First-principles data

formula  space group  system  method  average volume per atom [Å³/atom]  measured
2H-ScCuO₂  -  uniaxial [0001] strain of -0.75%  rigid-ion Morse (force field)  13  unstrained ScCuO2 (P63/mmc): volume 12.79 Å³/atom (250 K, diffraction)
HfNb₆C₂N₅  Imm2, orthorhombic  -  DFT (r2SCAN)  11  -
Au3GaSbBi  P21/m  -  DFT (PBEsol)  22  -
NbNiSi  Imm2, orthorhombic  -  BEEF-vdW  14  -